At the GGA-PBE level, HfSn2GeP4 (Cm, #8) shows a volume per atom of 26.9 Å3/atom.

At the GGA-PBEsol level, NiPtFeMn (Pmmm, #47) (remark: not the ground state) shows a volume per atom of 12.1 Å3/atom.

In the lab, CsI (Pm-3m) shows a volume of 47.62 Å³/atom (diffraction). According to MS2, cubic cesium iodide has a volume per atom of 49.1 Å3/atom.

At the GGA-PBEsol level, NiAl7 (C2/m) shows a volume per atom of 15.0 Å3/atom.

In the lab, BiScO3 (C2) shows a volume of 13.73 Å³/atom (diffraction). According to MACE-MPA-0 (machine-learned potential), bismuth scandate (BiScO3) (R3m, #160) has a volume per atom of 15.3 Å3/atom.

According to GGA-PBE, AlGa2N3 (P3m1, #156) (biaxially strained by +1.5% in the (0001) plane) has a volume per atom of 11.6 Å3/atom.

At the r²SCAN level, In2AgRbBr8 (P-1, #2) shows a volume per atom of 31.6 Å3/atom.

Experimentally, HfN (Fm-3m) has a volume of 11.53 Å³/atom (diffraction). At the r²SCAN level, rock salt hafnium nitride (Fm-3m, #225) shows a volume per atom of 11.5 Å3/atom.